Calculated properties

r2SCAN predicts that Ag3Au2Zn8 in R-3m has a formation energy of -0.04 eV per atom.

r2SCAN predicts that Ag3Al5 in Cm has a formation energy of -0.02 eV per atom.

r2SCAN+rVV10 gives Cs$_2$CuCdCl$_6$ in I4/mmm, #139 a formation energy of -1.66 eV per atom.

r2SCAN predicts that ZrCrFe in Amm2 has a formation energy of 0.02 eV per atom.

r2SCAN gives Nb$_3$Rh$_2$Pd in P4/mmm, #123 a formation energy of -0.41 eV per atom.

r2SCAN gives Cs3AgCa2F9 in C2/m a formation energy of -3.16 eV per atom.

r2SCAN+U+rVV10 predicts that MnIn$_2$SnBr$_6$ in P2$_1$/c, #14 has a formation energy of -0.89 eV per atom.

r2SCAN+rVV10 predicts that C$_5$H$_3$BrO$_2$ in Pna2$_1$, #33 has a formation energy of -0.25 eV per atom.

r2SCAN gives Na$_2$Mg$_2$O$_3$ in P2$_1$/c, #14 a formation energy of -2.23 eV per atom.

r2SCAN predicts that Sr$_2$CaGe$_2$ in P4/mbm, #127 has a formation energy of -0.63 eV per atom.

r2SCAN predicts that NiAuZn$_2$ in I4/mmm, #139 has a formation energy of -0.21 eV per atom.

r2SCAN predicts that SrAg4Sn in F-43m has a formation energy of -0.23 eV per atom.

r2SCAN+rVV10 gives NbSeI in R3m, #160 a formation energy of -0.91 eV per atom.

r2SCAN+rVV10 gives C$_{14}$H$_{10}$N$_4$O$_3$ in P$\bar{1}$, #2 a formation energy of -0.07 eV per atom.

Experimentally, ZnSe (F-43m) has a formation enthalpy of -163 kJ/mol (298 K). r2SCAN predicts that 4H-ZnSe has a formation energy of -0.85 eV per atom.

r2SCAN predicts that HoCoSn in Pnma has a formation energy of -0.51 eV per atom.

r2SCAN+rVV10 gives Fr3RbTe2 in P-4m2 a formation energy of -1.15 eV per atom.

r2SCAN gives ordered Hf$_{0.25}$Ti$_{0.75}$P in P3m1, #156 a formation energy of -1.34 eV per atom.

r2SCAN predicts that NiPd3 in I4/mmm has a formation energy of 0.02 eV per atom.

r2SCAN gives LaMg$_2$MnN$_4$ in Pmn2$_1$, #31 a formation energy of -0.93 eV per atom.

r2SCAN+rVV10 predicts that GaSnTe in R$\bar{3}$m, #166 has a formation energy of -0.20 eV per atom.

r2SCAN gives ScVP in Pnma, #62 a formation energy of -1.17 eV per atom.

r2SCAN gives MgFe$_2$Rh$_4$Al in P4/mmm, #123 a formation energy of -0.60 eV per atom.

r2SCAN+U gives AcScNpO$_6$ in P$\bar{3}$1c, #163 a formation energy of -3.51 eV per atom.

In the lab, PtSi (Pnma) shows a formation enthalpy of -120 kJ/mol (298.15 K). r2SCAN predicts that PtSi in R-3m has a formation energy of -0.63 eV per atom.

r2SCAN predicts that Zr$_3$O in R32, #155 has a formation energy of -1.52 eV per atom.

r2SCAN+rVV10 gives MgH$_2$P$_2$O$_6$·4H$_2$O in P$\bar{1}$, #2 a formation energy of -1.58 eV per atom.

r2SCAN gives Pd3Au4Zn2 in Immm a formation energy of -0.23 eV per atom.

r2SCAN predicts that ordered TlCd$_{0.5}$Zn$_{0.5}$F$_3$ in P4/mmm, #123 has a formation energy of -2.30 eV per atom.

r2SCAN gives ZnMnGa$_4$S$_8$ in C2, #5 a formation energy of -0.90 eV per atom.

r2SCAN+rVV10 predicts that ZnIn$_2$Se$_2$S$_2$ in C2, #5 has a formation energy of -0.77 eV per atom.

r2SCAN predicts that LaRhH$_4$ in Immm, #71 has a formation energy of -0.62 eV per atom.